Formula	Space group	System	lab value	Method	Remark	Result
orthorhombic InAl3N4 (indium aluminum nitride)	Cmmm, #65	point defect Cd_In, 1 in every 4 substituted	-	r2SCAN	-	cell parameter a 5.977 Å; length of lattice vector b 8.481 Å; cell parameter along the c axis 2.978 Å; average bond length at the dopant site (6 nearest neighbors) 2.252 Å; per-atom volume change ΔV/V0 0.298 %
tetragonal MgBeZn2O4 (magnesium beryllium zinc oxide)	I-42m, #121	(100) surface, 6.6 Å thick film	-	BEEF-vdW	-	ionization energy 6.51 eV
V-Fe-Pt compound V2FePt3	-	(010)-oriented slab, thickness ≈ 11 Å, indexed as {110} in the underlying tetragonal cell	-	vdW-DF2	not the ground state; doubtful	near-Fermi-level density of states (DOS, window half-width ≈ 0.2 eV) 1.076 states/eV per atom; spin polarization near the Fermi level -26.03 %; largest local magnetic moment (spin contribution) 2.494 μB
ZrTe	P-6m2	Sr substituting for Zr, 1 in 18	-	r2SCAN	-	substitution energy 0.44 eV
TiO2	P6222	-	TiO2 (P42/mnm): volume = 10.38 Å³/atom (diffraction)	PBEsol	-	cell volume per atom 19.7 Å³ per atom
MgCu2In	P63/mmc	(10-10) surface, 11.3 Å film	-	HSE06	-	calculated band gap Eg 0.00 eV
Hf6MoAl	I4/mmm	-	-	N12	-	near-Fermi-level density of states (DOS, window half-width ≈ 0.2 eV) 0.848 states/eV per atom
hexagonal LiBa2AgP2 (lithium barium silver phosphide)	P-6m2, #187	-	-	r2SCAN	-	calculated direct band gap 1.071 eV